- CaHf(BO3)2 (R-3, No. 148): G0W0@r2SCAN fast impact-ionisation onset E_onset (electrons, G0W0) 10.7 eV, onset energy of fast impact ionization for holes (G0W0) 17.7 eV, G0W0 electron lifetime at 15 eV above the CBM 2.16 fs, computed G₀W₀ QP energy gap taken as input to the ionization rates 8.28 eV
- ScHf3Si4(101) (Pm, No. 6): RPBE RPBE adsorption energy of H -1.13 eV
- Gd3CuO6 (Cmc21): r²SCAN (remark: the magnetic order is undecided) largest site-resolved magnetic moment 6.86 Bohr magnetons, volume magnetization μ0M 1.61 T, E(lowest non-FM order) − E(FM) -24 meV per magnetic atom
- LiCu15Zn8Ge8S32 (P-4, No. 81): r2SCANh magnetization M 0.0 μB/atom
- CsDyZnSe3 (Cmcm, No. 63): r2SCAN+rVV10 average volume per atom 29 Å³ per atom [expt.: volume 29.59 Å³/atom (153 K, diffraction)]
- calcium ruthenium trioxide(010) (Pnma, No. 62): r²SCAN adsorption energy of intact H2 (r²SCAN) -0.11 eV
- Sc11Nb3O24 (P1, No. 1), Mn on the Sc site (Mn_Sc): r2SCAN, against HSE06's band edges donor ionisation energy (EC − ED) 2.55 eV, acceptor charge transition level referenced to the VBM 3.16 eV, distance of the deepest charge transition level from the closer band edge 2.25 eV
- Al4C2SeS (I-4, No. 82): HSE06 with spin-orbit coupling coefficient of the k-linear term in the conduction-band-edge spin splitting calculated with HSE06 0.01 eV Å, HSE06 Rashba fraction of the CBM spin texture 0.00 %, valley splitting energy at the top of the valence band with the HSE06 hybrid functional 0.000 meV, direct–fundamental bandgap difference ΔEg in HSE06 with SOC 0.00 eV
- La2InTe (Cmcm, No. 63): r2SCAN+rVV10 bulk modulus B 56 GPa
- CaNi4Sb2 (I4/mcm, No. 140): r²SCAN magnetization M 0.0 μB/atom
- zinc hexafluorosilicate (R-3, No. 148): G0W0@r2SCAN bandgap calculated with G0W0 11.36 eV
- tricobalt phosphide (I-4, No. 82): r²SCAN average volume per atom 11 Å³ per atom
- Sc5Ag3 (P4/mmm, No. 123): r²SCAN formation energy from the elements -0.2 eV atom⁻¹
- Mg2ZrRh3 (P-3m1): r²SCAN formation energy from the elements -0.8 eV atom⁻¹
- Ba3Pd2Zn(101) (Pnma, No. 62): r²SCAN (remark: on (101), with the saddle 0.40 eV below the gas) H2S dissociation barrier starting from the gas-phase molecule at the r2SCAN level 0.00 eV
- Ag2HgSiS4 (I-42m, No. 121): an optimally tuned hybrid (PBE-based, with a spin-orbit correction) excess of the minimum direct energy gap over Eg as predicted by the optimally tuned hybrid 0.15 eV
- AgZn3GaS5 (P1, No. 1): r2SCAN+rVV10 magnetization M 0.0 μB/atom
- Pb3Nb4O13 (R3m, No. 160): r²SCAN (remark: with most of the surface rearranged) crystal elongation from the Wulff construction 1
- MgCdSeS (P3m1, No. 156): HSE computed lowest direct bandgap 2.39 eV, ρ 3.98 g cm⁻³, ΔE vs. competing phases 49 meV/atom
- La8Ir24GaAl15 (Cmm2, No. 35): r²SCAN formation energy from the elements -0.9 eV atom⁻¹
- Mn4Pt10ZnGe(014) (P2/m, No. 10): r²SCAN specific surface energy 1.6 J/m^2
- ScReAl (Imma, No. 74): r²SCAN ρ 8.36 g cm⁻³, ΔE vs. competing phases 18 meV/atom, E_coh per atom 5.47 eV atom⁻¹, N(EF) 0.67 per eV per atom
- Ti3WC4(01-18) (R-3m, No. 166): RPBE (remark: on (01−18), next to C and Ti) dissociative adsorption barrier of gas-phase N2 (RPBE) 2.51 eV, ETS for N2 dissociation in RPBE 2.512 eV
- Ga4Sb3As (P-43m, No. 215): HSE06+D3 computed VBM–CBM gap 0.5 eV [expt.: GaAs0.25Sb0.75 (alloy, F-43m): band gap 0.68 eV (polycrystal, 300 K, optical)]
- Ta5W11 (Pm): r2SCAN+rVV10 bulk modulus B 289 GPa
- Al4SiC4 (P63mc): HSE computed lowest direct bandgap 2.65 eV [expt.: smallest direct gap 3.2 eV (hexagonal wurtzite-type Al4SiC4, phase modulated spectroscopic ellipsometry)]
- Be2GeSiP4 (I-4, No. 82): r2SCAN+rVV10 average volume per atom 17 Å³ per atom
- TiRu3Si2 (P4/mmm, No. 123): r²SCAN ρ 8.65 g cm⁻³, ΔE vs. competing phases 130 meV/atom, E_coh per atom 6.22 eV atom⁻¹, N(EF) 0.17 per eV per atom
- zinc-blende GaAs (F-43m): r2SCAN+rVV10 magnetization M 0.0 μB/atom
- diruthenium phosphide (Pnma, No. 62): r²SCAN magnetization M 0.3 μB/atom
- zirconium diphosphide (Pnma, No. 62): r2SCAN+rVV10 ρ 5.07 g cm⁻³, ΔE vs. competing phases -65 meV/atom, E_coh per atom 5.47 eV atom⁻¹, N(EF) 0.13 per eV per atom [expt.: density 5.098 g/cm³ (X-ray)]
- Hf3GeO8 (I-42m, No. 121), gap: HSE06, wavelength: 589, thickness: 500: r2SCAN with independent particles and HSE06's gap polarization-dependent absorption edge shift 0.07 eV, abs. coeff. (589 nm) 0.00 per μm, theoretical maximum solar cell efficiency for a film 500 nm thick 0.0 %, independent-particle electronic dielectric constant 4.19, V-number 51.5